First-principles data

At the r2SCAN+rVV10 level, intermetallic TiCu4Sn (F-43m) shows a maximum atomic magnetic moment μ_max of 1.32 μ_B, a saturation magnetization of 0.26 T, a Fermi-level spin polarization magnitude of 86 % and an energy of the lowest non-ferromagnetic order relative to the ferromagnetic state of 50 meV per magnetic atom.
According to r²SCAN, Ta2PdGe2 (I4/mmm) (remark: the magnetic order is undecided) has a maximum atomic magnetic moment μ_max of 0.10 μ_B, a saturation magnetization of 0.06 T, a Fermi-level spin polarization magnitude of 13 % and an energy of the lowest non-ferromagnetic order relative to the ferromagnetic state of 1.5 meV per magnetic atom.
At the r²SCAN level, rock-salt CoO (Fm-3m) shows a maximum atomic magnetic moment μ_max of 2.51 μ_B and a saturation magnetization of 0.00 T. In experiments on CoO (Fm-3m), the ordered moment is 3.8 μB (for Co, bulk).
At the r²SCAN level, the cesium ruthenium platinum phosphide CsRuPt3P2 (Amm2) (remark: the magnetic order is undecided) shows a maximum atomic magnetic moment μ_max of 0.63 μ_B, a saturation magnetization of 0.00 T, a Fermi-level spin polarization magnitude of 0.0 % and an energy of the lowest non-ferromagnetic order relative to the ferromagnetic state of -4 meV per magnetic atom.
According to GGA-PBE, the titanium palladium antimonide TiPdSb (F-43m) has a maximum atomic magnetic moment μ_max of 0.67 μ_B, a saturation magnetization of 0.16 T, a Fermi-level spin polarization magnitude of 80 % and an energy of the lowest non-ferromagnetic order relative to the ferromagnetic state of 15 meV per magnetic atom.
At the r²SCAN level, ScCo3B2 (P6/mmm) shows a maximum atomic magnetic moment μ_max of 0.54 μ_B and a Fermi-level spin polarization magnitude of 3 %.
At the r2SCAN+rVV10 level, 3R-tantalum(IV) sulfide (remark: the magnetic order is undecided) shows a maximum atomic magnetic moment μ_max of 0.31 μ_B and a Fermi-level spin polarization magnitude of 55 %.
At the r²SCAN level, Sm6Mn3Sb4O6 (Immm) (remark: 4f moments left out) shows a maximum atomic magnetic moment μ_max of 3.97 μ_B, a saturation magnetization of 0.00 T, a Fermi-level spin polarization magnitude of 0.0 % and an energy of the lowest non-ferromagnetic order relative to the ferromagnetic state of -336 meV per magnetic atom.
At the r2SCAN+U level, monoclinic lithium manganese(III) oxide shows a maximum atomic magnetic moment μ_max of 3.30 μ_B, a saturation magnetization of 0.00 T and an energy of the lowest non-ferromagnetic order relative to the ferromagnetic state of -58 meV per magnetic atom. When LiMnO2 (Pmmn) is measured, the ordered moment is 3.69 μB (for Mn, 11 K, neutron powder diffraction).
At the r²SCAN level, the strontium cobalt germanide Sr3Co4Ge4 (I-43m) shows a maximum atomic magnetic moment μ_max of 1.34 μ_B, a saturation magnetization of 0.00 T, a Fermi-level spin polarization magnitude of 0.0 % and an energy of the lowest non-ferromagnetic order relative to the ferromagnetic state of -53.5 meV per magnetic atom.
At the r²SCAN level, the magnesium platinum iridium oxide MgPtIr2O6 (Cmmm) shows a maximum atomic magnetic moment μ_max of 0.38 μ_B, a saturation magnetization of 0.17 T, a Fermi-level spin polarization magnitude of 82 % and an energy of the lowest non-ferromagnetic order relative to the ferromagnetic state of 13.5 meV per magnetic atom.
At the r²SCAN level, the niobium iron carbide Nb3Fe3C (Fd-3m) shows a maximum atomic magnetic moment μ_max of 2.67 μ_B, a saturation magnetization of 0.75 T, a Fermi-level spin polarization magnitude of 41 % and an energy of the lowest non-ferromagnetic order relative to the ferromagnetic state of 161 meV per magnetic atom.
At the r²SCAN level, NpTc3C (Pm-3m) shows a maximum atomic magnetic moment μ_max of 2.55 μ_B, a saturation magnetization of 0.19 T, a Fermi-level spin polarization magnitude of 39 % and an energy of the lowest non-ferromagnetic order relative to the ferromagnetic state of 161.2 meV per magnetic atom.
According to r²SCAN, Ba2YbPt2 (P-3m1) (remark: the magnetic order is undecided) has a maximum atomic magnetic moment μ_max of 0.27 μ_B, a saturation magnetization of 0.01 T, a Fermi-level spin polarization magnitude of 63 % and an energy of the lowest non-ferromagnetic order relative to the ferromagnetic state of -0.2 meV per magnetic atom.
According to GGA-PBE, the indium thorium nitride InTh2N2 (I4/mmm) has a maximum atomic magnetic moment μ_max of 0.33 μ_B, a saturation magnetization of 0.00 T, a Fermi-level spin polarization magnitude of 0.0 % and an energy of the lowest non-ferromagnetic order relative to the ferromagnetic state of -15 meV per magnetic atom.
According to r²SCAN, intermetallic FeRh3 (Pm-3m) has a maximum atomic magnetic moment μ_max of 3.36 μ_B, a saturation magnetization of 0.00 T, a Fermi-level spin polarization magnitude of 0.0 % and an energy of the lowest non-ferromagnetic order relative to the ferromagnetic state of -17 meV per magnetic atom.